First-principles data

According to PET-OMat-S (machine-learned potential), FeNiGeSi (space group P2_1, monoclinic) has a volume of 11.9 Å³ per atom.

According to PBE, MgZn5O6 (space group P31m) (+2% biaxial strain in the (10-10) plane, other dimensions held) has a mean distance to the nearest neighbour of 2.021 Å, a shortest distance from O to its first shell of neighbours of 2.013 Å and a longest distance from O to its first shell of neighbours of 2.043 Å.

At the PBE level, a sheet of MoWTe4 (+0.75% biaxial strain in its plane) shows an electron affinity of 3.60 eV.

According to r2SCAN, CoNi2Si6 (space group Immm, orthorhombic) has a density of states within about 0.2 eV of the Fermi level of 0.118 states/eV per atom.

At the PBEsol level, BiNbO4 (space group Cmmm, orthorhombic) shows a volume of 14.0 Å³ per atom. When BiNbO4 (P-1) is measured, the volume is 13.55 Å³/atom (diffraction).

At the PBE+D3(BJ) level, Mo3TaS6Se2 (space group P3m1, trigonal) (ε_biax = -1.5% in the (0001) plane) shows a calculated band gap of 0.00 eV.

According to PBE, WAs2 (space group I4/mmm, tetragonal) (remark: without LO-TO splitting) has a top optical phonon of 184 cm⁻¹.

According to PBE, AgGaSSe (space group Pc, monoclinic) (P1 chemical order, 50% hetero-pairs) has an energy of formation of -0.48 eV per atom.

At the PET-OMat-S (machine-learned potential) level, In4SiGe3O14 (space group R-3m, rhombohedral) (under uniaxial strain of -2% in the [1-100] direction) shows a volume of 10.6 Å³ per atom.

According to optB86b-vdW, ordered Ge0.125Si0.875 (space group Amm2, orthorhombic) (ε_biax = -0.5% in the (100) plane) has a calculated band gap of 0.49 eV.

At the mBJ level, YNbO4 (space group P-4m2) shows a hole mass (harmonic mean over directions) of 1.570 m_e.

At the PBE level, YGaO3 (space group C2/m, monoclinic) shows a volume of 13.9 Å³ per atom.

According to PBE+D2, orthorhombic GeS (+3% (100) biaxial strain, out-of-plane dimension fixed) has a calculated smallest direct gap of 1.522 eV. Experiment gives unstrained GeS (Pnma) a smallest direct gap of 1.7 eV (single crystal, 20 K, photoreflectance).

At the PBEsol+D3(BJ) level, a free-standing 2D crystal of AlSe (+1.5% uniaxial strain along the shortest lattice vector, other dimensions fixed) shows a calculated smallest direct gap of 2.468 eV.

At the PBEsol level, a free-standing 2D crystal of CuSnO2 (-1.5% equibiaxial in-plane strain) (remark: doubtful) shows a density of states within about 0.2 eV of the Fermi level of 0.225 states/eV per atom.

According to MACE-MPA-0 (machine-learned potential), YInO3 (space group R3c, rhombohedral) has a lowest optical phonon at the zone centre (negative if imaginary) of 131.3 cm⁻¹.

At the PET-OMAD-S (machine-learned potential) level, TiCoCuAl (space group P4mm, tetragonal) (under uniaxial strain of +0.5% in the [100] direction) shows an energy relative to the unstrained cell of 0.101 meV/atom and a uniaxial stress, positive in tension of 0.515 GPa.

According to PBE, HfSiO4 (space group P2_1/c, monoclinic) has a volume of 10.2 Å³ per atom. Experimentally, HfSiO4 (I41/amd) has a volume of 10.73 Å³/atom (diffraction).

According to r2SCAN, LiNi3Cu3Sn (space group Amm2, orthorhombic) has an energy of formation of -0.02 eV per atom.

At the optB86b-vdW level, PtS2 (space group P-3m1) (remark: without LO-TO splitting) shows a top optical phonon of 329 cm⁻¹. As measured, PtS2 (P-3m1) has a highest zone-centre phonon of 343 cm⁻¹ (film, Raman).

According to rev-vdW-DF2, CuGaCl4 (space group Cmmm, orthorhombic) (2 GPa) has a volume of 20.1 Å³ per atom. As measured, CuGaCl4 (P-42c) at ambient pressure has a volume of 24.90 Å³/atom (288 K, diffraction).

According to Tersoff (force field), GeSi3 (space group P3m1) (-2.4% biaxial strain in the (0001) plane) has a volume of 19.9 Å³ per atom.

At the AM05 level, CsYCdSe3 (space group Cmcm, orthorhombic) (ε_biax = -2% in the (010) plane) shows a volume of 30.9 Å³ per atom. In experiments on unstrained CsYCdSe3 (Cmcm), the volume is 30.91 Å³/atom (153 K, diffraction).

At the LDA level, D022 TiAl3 (space group I4/mmm, tetragonal) (under uniaxial strain of -1.6% in the [110] direction) shows a density of states within about 0.2 eV of the Fermi level of 0.408 states/eV per atom, a mean Fermi velocity of 4.787 10⁵ m/s, an energy relative to the unstrained cell of 3.536 meV/atom and a uniaxial stress, positive in tension of -4.844 GPa.

According to PBEsol, CuAsC2O6 (space group R-3, rhombohedral) has a hole mass (harmonic mean over directions) of 2.514 m_e.

At the PBE level, TmNiSb (space group F-43m) shows a density of states within about 0.2 eV of the Fermi level of 4.500 states/eV per atom, a mean Fermi velocity of 0.508 10⁵ m/s, a spin polarisation near the Fermi level of -90.98 % and a largest spin moment on one atom of 1.489 μB.

At the PBE level, cubic WO3 (under uniaxial strain of -1.5% in the [111] direction) shows a calculated smallest direct gap of 1.641 eV. Experiment gives unstrained WO3 (P21/c) a smallest direct gap of 3.5 eV (direct optical gap, photoelectrochemical).

According to PBE, Ir3Co2Al5 (space group C2/m, monoclinic) has a net moment of 0.04 μB per atom.

According to PET-OMat-S (machine-learned potential), Cu2Sb-type Mn2Sb (under uniaxial strain of +3% in the [001] direction) has an energy relative to the unstrained cell of 6.677 meV/atom and a uniaxial stress, positive in tension of 3.994 GPa.

At the MACE-MPA-0 (machine-learned potential) level, NbNiAl2 (space group I-4m2) (-1.5% biaxial strain in the (001) plane) shows a volume of 14.7 Å³ per atom.

At the WC level, CuNiF4 (space group Cmmm) shows a density of states within about 0.2 eV of the Fermi level of 0.713 states/eV per atom, a spin polarisation near the Fermi level of -94.60 % and a largest spin moment on one atom of 1.737 μB.

At the PET-OMat-S (machine-learned potential) level, MoNbSi2 (space group R-3m) shows an energy of formation of 0.00 eV per atom.